{"compound": "wurtzite indium phosphide", "experiment": "InP (F-43m): volume 25.27 Å³/atom (diffraction)", "method": "PET-OMAD-S+D3(BJ) (machine-learned potential)", "atomic volume [Å3/atom]": 25}
{"compound": "cubic lanthanum titanium trioxide", "system": "-1.2% biaxial strain in the (001) plane", "experiment": "unstrained LaTiO3 (Pnma): band gap 0.2 eV (300 K, optical conductivity)", "method": "optB88-vdW", "calculated band gap [eV]": 0.0}
{"compound": "TaTi3Si4", "space_group": "Pmmm", "system": "-3% uniaxial strain along [001]", "method": "PBE+SOC", "density of states N(E) averaged over approximately EF ± 0.2 eV [states/eV per atom]": 0.610}
{"compound": "ordered AlSe0.75S0.25", "space_group": "P3m1", "system": "+3% biaxial strain in the (0001) plane", "method": "PET-OMAD-S+D3(BJ) (machine-learned potential)", "strain energy per atom [meV per atom]": 13.85, "average in-plane stress (tensile positive) [GPa]": 3.117}
{"compound": "sodium bifluoride (NaHF2)", "space_group": "R-3m", "system": "-3.6% uniaxial strain along [0001]", "experiment": "unstrained NaHF2 (R-3m): volume 11.98 Å³/atom (diffraction)", "method": "DFT-r2SCAN", "atomic volume [Å3/atom]": 11}
{"compound": "alpha-silicon nitride", "system": "+0.5% biaxial strain in the (0001) plane", "experiment": "Si3N4 (amorphous): electron mass 0.5 m_e (film, approximate value)", "method": "PBE+D3(BJ)", "conduction-band effective mass [mₑ]": 0.72}
{"compound": "Hf2Zr3N5", "space_group": "R-3m", "method": "PET-MAD-S 1.6 (machine-learned potential)", "bulk modulus B0 [GPa]": 214}
{"compound": "Mg3Al2O6", "space_group": "R3m", "system": "-0.8% biaxial strain in the (0001) plane", "method": "PBE+D3", "remark": "doubtful", "hole eff. mass (directional harmonic avg.) [mₑ]": 4.325}